Simulation summary

We ran GGA-PBE on Ag2BaGeS4 (I-42m) (+2% (001) biaxial strain) and found that its CBM effective mass is 0.20 m0.

When Ge2As2O5 (P-3m1) is calculated with rev-vdW-DF2, the volume per atom is 13.2 Å^3/atom.

We ran GGA-PBEsol on ordered In0.5Ga0.25Al0.25As (Pmm2) (-2.4% (100) biaxial strain) and found that its strain energy is 12.04 meV atom⁻¹ and its avg. in-plane stress (+ = tension) is -3.093 GPa.

When HfGeO4 (P-42_1m) (+2.4% (001) biaxial strain) is calculated with PBE0@PBE, the calculated min. direct gap is 4.827 eV.

We ran SCAN on SnBaGe3O9 (P-6c2) (at a pressure of 16 GPa) and found that its calculated min. direct gap is 4.275 eV.

We ran GFN1-xTB (tight binding) on B20 CoSi (P2_13) (-4.5% (001) biaxial strain) and found that its volume per atom is 11.0 Å^3/atom.

We ran r²SCAN on MoTiN2 (P3m1) and found that its magnetic moment per atom is 0.10 μB/atom.

When a 2D form of WSe2 is calculated with GGA-PBE, the conduction band minimum below the vacuum level is 3.57 eV.

When TiSiO4 (C2/m) is calculated with GGA-PBEsol, the volume per atom is 10.0 Å^3/atom.

We ran GGA-PBEsol on MgLi5P (P4/mmm) and found that its volume per atom is 18.2 Å^3/atom.

When Cr2Ti2ZrN5 (R3m) (under uniaxial strain of +3% in the [0001] direction, other dimensions fixed) is calculated with GGA-PBE, the near-Fermi-level density of states (DOS, window half-width ≈ 0.2 eV) is 0.355 states/eV per atom, the degree of spin polarisation around EF is -22.86 %, the largest on-site spin moment is 2.427 μ_B, the strain energy is 9.880 meV atom⁻¹ and the uniaxial stress (+ tensile, − compressive) is 11.03 GPa.

We ran PBE+D4 on ZnSe (P6_3/mmc) and found that its enthalpy of formation is -0.42 eV per atom. In experiments on ZnSe (F-43m), the formation enthalpy is -163 kJ/mol.

We ran MACE-MPA-0 (machine-learned potential) on altaite (PbTe) (uniaxially strained by -1.2% along [001]) and found that its strain energy is 1.468 meV atom⁻¹ and its uniaxial stress (+ tensile, − compressive) is -1.129 GPa.

When Cd3PSb (Pmm2) is calculated with GGA-PBE, the near-Fermi-level density of states (DOS, window half-width ≈ 0.2 eV) is 0.196 states/eV per atom.

We ran GGA-PBE on 3R-CuLaO2 and found that its density is 5.269 g cm⁻³, its average nearest-neighbour interatomic distance is 1.987 Å, its length of lattice vector a is 3.864 Å, its lattice parameter c is 17.14 Å and its avg. NN distance at the Cu site (2 neighbors) is 1.831 Å. Measurements on CuLaO2 (R-3m) find a = 3.83, c = 17.1 Å (diffraction).

When TiTa5C6 (C2/m) (+3% (001) biaxial strain) is calculated with PET-MAD-S 1.6 (machine-learned potential), the strain energy is 24.03 meV atom⁻¹ and the avg. in-plane stress (+ = tension) is 11.81 GPa.

When HfZrCN (P-6m2) is calculated with GGA-PBE, the length of lattice vector a is 3.223 Å, the lattice parameter c is 11.04 Å, the density is 9.891 g cm⁻³, the average nearest-neighbour interatomic distance is 2.289 Å, the min. C–1NN distance is 2.267 Å and the longest C bond length in the first coordination shell is 2.342 Å.

When InNi4Ge (P-6m2) is calculated with GGA-PBEsol, the near-Fermi-level density of states (DOS, window half-width ≈ 0.2 eV) is 0.588 states/eV per atom.

When Sn8AuPd (C222) is calculated with MACE-MPA-0 (machine-learned potential), the volume per atom is 25.4 Å^3/atom.

When ZrTi3O8 (P3m1) is calculated with GGA-PBE, the volume per atom is 26.2 Å^3/atom.

When ordered NaCl0.75Br0.25 (I4/mmm) is calculated with GGA-PBE, the CBM effective mass is 0.38 m0.

We ran rVV10 on L12 AgCu3 (+2% equibiaxial strain in (001), other strain components zero) and found that its calculated Eg is 0.00 eV.

We ran GGA-PBEsol on TlAlPAs (P3m1) (remark: without LO-TO splitting) and found that its maximum zone-center phonon frequency (no LO-TO splitting) is 373 1/cm.

When CoNb (Pm-3m) is calculated with MACE-MPA-0 (machine-learned potential), the elastic stiffness constant C11 is 153.0 GPa, the elastic stiffness constant C12 is 228.0 GPa and the elastic stiffness constant C44 is 37.47 GPa.